Calculated properties

When Mg2CdO3 [P-3m1] is calculated with HSE06, the calculated smallest valence-to-conduction band separation at the same k-point is 3.81 eV.

When chalcopyrite silver indium selenide is calculated with HSE06, the calculated smallest valence-to-conduction band separation at the same k-point is 0.92 eV and the calculated energy gap including spin-orbit interaction is 0.86 eV. In the lab, it shows a band gap of 1.2 eV (chalcopyrite, 298 K) and a band gap of 1.25 eV (chalcopyrite).

When copper metasilicate (CuSiO3) [Pmma] is calculated with r²SCAN+U, the calculated smallest valence-to-conduction band separation at the same k-point is 2.88 eV. Experiment gives CuSiO3 (dehydrated dioptase, R-3) a band gap of 3.52 eV (powder, 300 K, UV-VIS reflectance).

When Ho2PdO4 [Cmce] is calculated with HSE06 (remark: 4f levels left out), the calculated smallest valence-to-conduction band separation at the same k-point is 2.07 eV and the calculated energy gap including spin-orbit interaction is 1.96 eV.